With r2SCAN, we obtain for MnNiSn4 [I422] a calculated density of 8.186 g/cm3, an average nearest-neighbor distance ⟨d_NN⟩ of 2.796 Å, a mean separation ⟨d⟩ between nickel and its 10 closest neighbors of 2.802 Å and a mean separation ⟨d⟩ between manganese and its 10 closest neighbors of 2.802 Å. With PBEsol, we obtain for the (11-20) surface of BaRhZn2 [R3m] (6.5 Å film) an electron work function of 3.1 eV. With r2SCAN, we obtain for the (11-20) face of IrCo3 [P-6m2] (6.4 Å thick film) an electron work function of 4.6 eV. In the lab, Mg0.2Zn0.8O (wurtzite, P63mc) shows a band gap of 3.58 eV (film, 300 K, UV-Vis transmittance and reflectance). Calculations on an Ag substitutional on Zn (site 2 of 2) in ordered Mg0.2Zn0.8O [Immm] (1 of 20 replaced) with LC-ωPBE yield a computed largest energy gap near the Fermi level of 7.115 eV, a computed occupied-unoccupied gap of 7.115 eV, a net μ_spin per cell of 1 μ_B and a maximum spin magnetic moment on a single atom of 0.586 μ_B. Calculations on Ta2VIr3Rh3Co3 [P-1] with SevenNet-l3i5 (machine-learned potential) yield a K_0 of 261 GPa. Calculations on the (110) face of ordered MgSe0.5Te0.5 [I-42d] (4.4 Å thick film) with HISS yield an EA of 2.9 eV. Calculations on SrGaN [P4/nmm] with r2SCAN yield a volume per atom of 19 Å3/atom. Calculations on Al27CuNi17 [R3m] with r2SCAN yield an average DOS within approximately ±0.4 eV of the Fermi level of 0.246 states/eV per atom.